First-principles data

| Formula | Symmetry | System | measured | Method | Remark | Calculated band gap [eV] |
|---|---|---|---|---|---|---|
| B3Ru2 | P63/mmc | - | - | r²SCAN | - | 0.00 |
| Ba6Hf4IrO36Ta7Tl6 | P-3m1 | - | - | HSE | - | 2.83 |
| FeGa2In2NO6 | P63mc | - | - | r²SCAN+U | - | 1.16 |
| Cs4WS5 | P21/m | - | - | HSE | - | 1.12 |
| Ir13Mn3 | R-3m | - | - | r²SCAN | - | 0.00 |
| MgAl2O4 | C2/m | - | - | DD-r²SCANH | - | 6.81 |
| kesterite Cu2MgS4Sn | - | - | Cu2MgS4Sn (I-4): band gap 1.55 eV (film, optical absorption) | HSE | - | 1.54 |
| Ag2NiPd2 | R-3m | - | - | r²SCAN | - | 0.00 |
| Al2MnSi | P42/mnm | - | - | HSE | - | 1.04 |
| CuK2O2 | Immm | - | - | HSE | - | 3.24 |
| K2Si2O5·3H2O | R32 | - | - | r²SCAN+rVV10 | - | 4.98 |
| HfN3NiY | Pnma | - | - | r²SCAN | - | 0.00 |
| Ca2Sb2O7 | Fd-3m | - | Ca2Sb2O7 (orthorhombic, Imma): band gap 4.5 eV (powder, UV-vis diffuse reflectance) | DD-r²SCANH with spin-orbit coupling | - | 2.55 |
| C2Cr2GaTi | P63/mmc | - | - | r²SCAN | - | 0.00 |
| As3ReSc | P21/m | ISPIN = 1 | - | r²SCAN+rVV10 | - | 0.00 |
| Ge2In2Te5 | P-31m | - | - | r²SCAN+rVV10 | without spin-orbit coupling | 0.00 |